Simulation summary

HSE03 run on tetragonal AlScN2 (space group P-4m2, No. 115), biaxially strained by +2% in the (001) plane finished: calculated band gap = 3.12 eV
PBE+D3 run on rocksalt burnt lime finished: calculated band gap = 3.62 eV [experiment: band gap 6.9 eV (rocksalt)]
HSE06 run on tetragonal perovskite lead(II) titanate, at 20 GPa finished: calculated band gap = 2.57 eV
PBEsol run on CuAu-I GaAlAs2 finished: calculated band gap = 1.00 eV
LDA run on fluorite-type strontium dichloride (space group Fm-3m, No. 225), biaxially strained by +0.5% in the (110) plane finished: calculated band gap = 4.95 eV [experiment: unstrained SrCl2 (Fm-3m): band gap 7.5 eV (Cl K and L2)]
GW (G0W0@PBEsol) run on wurtzite CdS (space group P63mc) finished: calculated band gap = 1.98 eV [experiment: band gap 2.5 eV (wurtzite, bulk)]
GW (G0W0@PBE) run on antifluorite diberyllium carbide finished: calculated band gap = 1.95 eV
PBE0 run on tetragonal AlBAs2 (space group P-4m2, No. 115) finished: calculated band gap = 2.11 eV
PBEsol run on tetragonal Au2Y (space group I4/mmm, No. 139), fixed ScAu2 cell finished: calculated band gap = 0.00 eV
AM05 run on gamma-titanium monoaluminide finished: calculated band gap = 0.00 eV [experiment: TiAl (phase not stated): band gap 0 eV (metallic, no gap)]
HSE03 run on tetragonal Al2AsSb (space group P-4m2, No. 115), biaxially strained by +2% in the (001) plane finished: calculated band gap = 1.13 eV
GW (G0W0@PBE) run on rocksalt calcium monotelluride finished: calculated band gap = 2.77 eV [experiment: optical gap 4.1 eV]
PBE run on tetragonal CoRuSi2 (space group P4/mmm, No. 123) finished: calculated band gap = 0.00 eV
PBEsol run on TaNbB2 (space group P4/mmm) finished: calculated band gap = 0.00 eV
B3LYP run on zincblende beryllium selenide finished: calculated band gap = 4.14 eV [experiment: band gap 4.2 eV]
PBEsol run on fcc calcium metal, biaxially strained by +2% in the (111) plane finished: calculated band gap = 0.00 eV [experiment: unstrained Ca (Fm-3m): band gap 0 eV (a metal, no gap)]